ZnPt5Ti4 (P4/mmm, #123), (110) face, t_film = 7.9 Å
functional: HSE06 hybrid DFT
density of electronic states g(E) within roughly 0.2 eV on either side of the Fermi level: 0.580 states/eV per atom

GaPtBa (P4/nmm, #129)
functional: DFT (PBEsol)
remark: without LO-TO splitting
maximum zone-center phonon frequency (no LO-TO splitting): 186 1/cm

NbZrN (P4/nmm, #129), (100) face, t_film = 8.2 Å
functional: r2SCAN meta-GGA
average nearest-neighbor distance: 2.154 Å
height difference between the highest and lowest nuclei in the film: 6.788 Å
minimum distance between any two atoms: 2.028 Å

HfScP2 (I41/amd, #141), (110) face, t_film = 9.2 Å
functional: optB86b-vdW
electron work function: 4.0 eV

Hf3Si (Pm-3m, #221), (111) face, t_film = 4.9 Å
functional: PET-OMAD-S (machine-learned potential)
E_surf: 1.7 J m⁻²

NiIrO4 (I41md, #109), substitutional S impurity at the O site (next to 2 Ir and 1 Ni), 1 out of 16
functional: r²SCAN-L
density of electronic states g(E) within roughly 0.4 eV on either side of the Fermi level: 0.519 states/eV per atom
degree of spin polarisation around E_F: 14.58 %
total spin magnetic moment of the cell: 4.304 μB
highest spin magnetic moment among all atomic sites: 1.202 μB

WHfSi2C4 (P3m1, #156), substitutional Al impurity at the Si site (site 1 of 2), 1 out of 8
functional: DFT (PBEsol)
density of electronic states g(E) within roughly 0.4 eV on either side of the Fermi level: 0.343 states/eV per atom

PdNbTaS6 (Cm, #8)
functional: rVV10
density of electronic states g(E) within roughly 0.4 eV on either side of the Fermi level: 0.159 states/eV per atom
Voigt–Reuss–Hill shear modulus: 24.13 GPa
VRH Young's modulus: 61.87 GPa
max. Γ phonon freq. (computed cell): 372.0 1/cm
alloy formation enthalpy from the C2/m parent compounds Ta2PdS6 and Nb2PdS6: 0.079 meV per atom
Poisson's ratio ν_H in the Hill approximation: 0.282

CdSiP2 (I-42d, #122), substitutional Te impurity at the Si site, 1 out of 10
functional: DFT-LDA
remark: doubtful: it includes the strain energy of another functional's geometry
ΔE_sub: 3.2 eV

BaMnPF (P4/nmm)
functional: DFT (PBEsol)
unit-cell edge length a: 3.947 Å
c-axis lattice parameter: 9.344 Å
experiment: a = 4.179, c = 9.504 Å (293 K, diffraction)

RuTa3Se8 (Cm, #8)
functional: r2SCAN meta-GGA
density of electronic states g(E) within roughly 0.4 eV on either side of the Fermi level: 0.426 states/eV per atom

orthorhombic TiLaO3 (Pnma, #62), substitutional Cd impurity at the La site, 25% Cd substitution
functional: AM05+U
density of electronic states g(E) within roughly 0.4 eV on either side of the Fermi level: 0.453 states/eV per atom

Au16Fe2Ti9 (Imm2, #44), middle pair
functional: OFR2
remark: doubtful: it includes the strain energy of another functional's geometry
pair interaction energy (negative = attractive): 0.175 eV

NpOSe (P4/nmm, #129), neutral missing Se atom, 24-atom supercell
functional: r2SCAN meta-GGA
remark: doubtful
density of electronic states g(E) within roughly 0.4 eV on either side of the Fermi level: 0.522 states/eV per atom
degree of spin polarisation around E_F: 99.73 %

NbCrB8 (C2/m)
functional: HSE06 hybrid DFT
mean atomic volume: 8 A^3/atom

In2Ni (Fddd, #70)
functional: r²SCAN+rVV10
calculated bandgap: 0.0 eV